{"compound": "CsPbI2Br", "space_group": "Pmmm", "system": "started as Pmmm", "method": "DFT-LDA", "lattice parameter along the a axis [Å]": 4.418, "b-axis lattice constant [Å]": 5.720, "length of lattice vector c [Å]": 8.201, "crystal density [g/cm^3]": 5.399, "mean nearest-neighbor separation [Å]": 3.224, "minimum Pb–neighbor distance d_min [Å]": 2.860}
{"compound": "rhombohedral KCu4As2", "space_group": "No. 166", "system": "+1.5% biaxial strain in the (0001) plane", "experiment": "unstrained KCu4As2 (CaCu4P2 type, R-3m): a = 4.12, c = 25.956 Å", "method": "DFT (PBE)", "lattice parameter along the a axis [Å]": 4.202, "length of lattice vector c [Å]": 26.00, "crystal density [g/cm^3]": 5.552, "mean nearest-neighbor separation [Å]": 2.617, "minimum distance from Cu to its nearest neighbors [Å]": 2.482, "d_max from Cu to its first coordination shell [Å]": 3.105}
{"compound": "brownmillerite barium indium oxide", "system": "-1.5% uniaxial strain along [100]", "experiment": "Ba2In2O5 (Ima2): a = 16.754, b = 6.105, c = 5.973 Å (diffraction, on the paper's own axes)", "method": "DFT (PBEsol)", "lattice parameter along the a axis [Å]": 16.36, "b-axis lattice constant [Å]": 6.179, "length of lattice vector c [Å]": 5.987, "crystal density [g/cm^3]": 6.413, "mean nearest-neighbor separation [Å]": 2.209, "minimum distance from O to its nearest neighbors [Å]": 2.034}
{"compound": "wurtzite magnesium monoxide", "space_group": "No. 186", "system": "+0.8% uniaxial strain along [11-20]", "experiment": "unstrained MgO (periclase, Fm-3m): density 3.58 g/cm³ (298 K)", "method": "DFT (PBEsol)", "lattice parameter along the a axis [Å]": 3.307, "length of lattice vector c [Å]": 4.975, "crystal density [g/cm^3]": 2.829, "mean nearest-neighbor separation [Å]": 1.975, "minimum distance from O to its nearest neighbors [Å]": 1.975, "d_max from O to its first coordination shell [Å]": 1.995}
{"compound": "trigonal Cd2Fe2Ta2O9", "space_group": "No. 165", "method": "PBE+U", "lattice parameter along the a axis [Å]": 5.516, "length of lattice vector c [Å]": 14.29}
{"compound": "orthorhombic Mg4H7F", "space_group": "No. 38", "method": "DFT (PBEsol)", "lattice parameter along the a axis [Å]": 6.028, "b-axis lattice constant [Å]": 6.331, "length of lattice vector c [Å]": 6.395, "crystal density [g/cm^3]": 1.677, "mean nearest-neighbor separation [Å]": 1.932, "minimum distance from H to its nearest neighbors [Å]": 1.909}
{"compound": "VPt2Se4Te2", "space_group": "P-3m1", "method": "PBE+D3(BJ)", "lattice parameter along the a axis [Å]": 3.810, "length of lattice vector c [Å]": 15.47, "crystal density [g/cm^3]": 8.643, "mean nearest-neighbor separation [Å]": 2.581, "minimum distance from Te to its nearest neighbors [Å]": 2.619, "d_max from Te to its first coordination shell [Å]": 2.619}
{"compound": "KHgH2S2", "space_group": "P-4m2", "system": "at 8 GPa", "method": "DFT (PBEsol)", "lattice parameter along the a axis [Å]": 5.228, "length of lattice vector c [Å]": 3.399, "crystal density [g/cm^3]": 5.467, "mean nearest-neighbor separation [Å]": 1.817, "average distance from the Hg site to its 8 nearest neighbors [Å]": 2.814}
{"compound": "trigonal In2Ga2SSe3", "space_group": "No. 156", "system": "+1.5% uniaxial strain along [1-100]", "method": "PBE+D3(BJ)", "lattice parameter along the a axis [Å]": 3.892, "length of lattice vector c [Å]": 16.10, "crystal density [g/cm^3]": 5.064, "mean nearest-neighbor separation [Å]": 2.544, "minimum distance from In to its nearest neighbors [Å]": 2.621, "d_max from In to its first coordination shell [Å]": 2.627}
{"compound": "tetragonal Sr2ZrTiO6", "space_group": "No. 124", "method": "DFT (PBEsol)", "lattice parameter along the a axis [Å]": 5.605, "length of lattice vector c [Å]": 8.144, "crystal density [g/cm^3]": 5.325, "mean nearest-neighbor separation [Å]": 2.106, "minimum distance from Sr to its nearest neighbors [Å]": 2.597, "d_max from Sr to its first coordination shell [Å]": 3.112}
{"compound": "monoclinic KRbY2Cd2As4", "space_group": "No. 8", "system": "+3% biaxial strain in the (001) plane", "method": "DFT (PBEsol)", "lattice parameter along the a axis [Å]": 15.42, "b-axis lattice constant [Å]": 4.250, "length of lattice vector c [Å]": 8.336, "crystal density [g/cm^3]": 5.026, "mean nearest-neighbor separation [Å]": 2.878, "minimum distance from Rb to its nearest neighbors [Å]": 3.318}
{"compound": "orthorhombic Pb4SnSeTe4", "space_group": "No. 44", "system": "-1.2% uniaxial strain along [001]", "method": "DFT (PBE)", "lattice parameter along the a axis [Å]": 4.594, "b-axis lattice constant [Å]": 6.478, "length of lattice vector c [Å]": 22.67, "crystal density [g/cm^3]": 7.565, "mean nearest-neighbor separation [Å]": 3.189, "minimum distance from Sn to its nearest neighbors [Å]": 3.100}
{"compound": "tetragonal SrNbO2S", "space_group": "No. 123", "method": "DFT-LDA", "lattice parameter along the a axis [Å]": 4.011, "length of lattice vector c [Å]": 4.853, "crystal density [g/cm^3]": 5.202, "mean nearest-neighbor separation [Å]": 2.256}
{"compound": "cubic Pb (elemental lead)", "space_group": "No. 225", "experiment": "a = 4.95 Å (cF4, 298 K), density 11.34 g/cm³ (cast)", "method": "DFT (PBEsol)", "lattice parameter along the a axis [Å]": 4.933, "crystal density [g/cm^3]": 11.46, "mean nearest-neighbor separation [Å]": 3.488}
{"compound": "orthorhombic In2GaS3", "space_group": "No. 71", "system": "+1.5% biaxial strain in the (001) plane", "method": "DFT (PBE)", "lattice parameter along the a axis [Å]": 3.951, "b-axis lattice constant [Å]": 5.806, "length of lattice vector c [Å]": 11.66, "crystal density [g/cm^3]": 4.913, "mean nearest-neighbor separation [Å]": 2.742, "minimum distance from S to its nearest neighbors [Å]": 2.712}
{"compound": "monoclinic LaLuTa2O8", "space_group": "No. 5", "method": "DFT (PBEsol)", "lattice parameter along the a axis [Å]": 7.022, "b-axis lattice constant [Å]": 11.07, "length of lattice vector c [Å]": 5.075, "crystal density [g/cm^3]": 8.800, "mean nearest-neighbor separation [Å]": 1.976, "lattice parameter β (conventional cell) [°]": 129.7}